Calculated properties

## ThRhGa (space group P-62m)
r2SCAN results
mean atomic volume: 20.3 Å^3/atom

## Rb2PtS2 (space group Immm, orthorhombic)
r2SCAN+rVV10 results
mean atomic volume: 25.8 Å^3/atom
experimental value: volume = 26.33 Å³/atom (diffraction)

## anosovite-type Ta3N5
HSE06+D3 results
mean atomic volume: 12.5 Å^3/atom
experimental value: volume = 12.73 Å³/atom (diffraction)

## MgHg2Se3 (space group Imm2, orthorhombic)
r2SCAN results
mean atomic volume: 28.4 Å^3/atom